First-principles data

Formula, Symmetry, Case, Method, Remark, Result, experimental value
C2H4Se2, Pna21, -, rMS-RPBEl, -, calculated direct band gap 1.896 eV, -
ordered Ga0.875Al0.125S, P3m1, +1% biaxial strain in the (0001) plane, HSE06+D3, -, calculated band gap 2.23 eV, -
C10H10F6ClN2P, C2/m, +1.5% shear strain between [100] and [010], rVV10, doubtful, average electron effective mass 3.73 m0, -
manganese silicide (MnSi), Pm-3m, -, r²SCAN-L, -, average volume per atom 10.7 Å³/atom, MnSi (P213): volume = 11.82 Å³/atom (diffraction)
Sc3VRu4, R-3m, +0.75% biaxial strain in the (0001) plane, PBEsol, -, average volume per atom 15.2 Å³/atom, -
ordered Hg0.375Zn0.625S0.875Se0.125, P3m1, -, r2SCAN, -, average volume per atom 22.3 Å³/atom, -
Pb2CdS2Se, C2/m, -, LDA, doubtful: the gap is so narrow that the bands may be inverted, hole effective mass (harmonic mean over directions) 0.202 m0, -
Zr3VSb2As2, P-6m2, -, r2SCAN, -, enthalpy of formation -0.94 eV/atom, -
InAl3BP5, R3m, -, GFN1-xTB (tight binding), -, average volume per atom 20.5 Å³/atom, -
PbSnZnSe3, I4mm, -, r²SCAN+SOC, doubtful: it includes the strain energy of another functional's geometry, enthalpy of formation -0.46 eV/atom, -
Co3Pd2Fe3, P3m1, -, AM05, -, net magnetization 1.66 μB per atom, -
CrO2, R3m, on the lattice of MoO2, rev-vdW-DF2, doubtful: the result may have an error that comes from the set-up or the analysis, bulk elastic modulus 37 GPa, "CrO2 (P42/mnm): bulk modulus = 235 GPa (powder, high-pressure X-ray diffraction)"
ordered In0.2Ga0.8P0.2As0.8, R3m, at 6 GPa, HSE06, -, length of lattice vector a 3.946 Å; c-axis length 48.63 Å; ρ_calc 5.502 g/cm³; average nearest-neighbor distance 2.394 Å; minimum first-shell distance around Ga 2.322 Å; d_max from Ga to its first coordination shell 2.413 Å, -
C6FI2N3O6, C2, -, HSE06+D3, -, average volume per atom 17.1 Å³/atom, -
Fe3PtO, Pm-3m, spins 120° order, LDA, -, calculated band gap 0.00 eV, -
ordered Mg0.5Cd0.25Zn0.25S, Cm, at 6 GPa, r2SCAN, -, d_max from Mg to its first coordination shell 2.385 Å; volumetric strain -7.555 %, -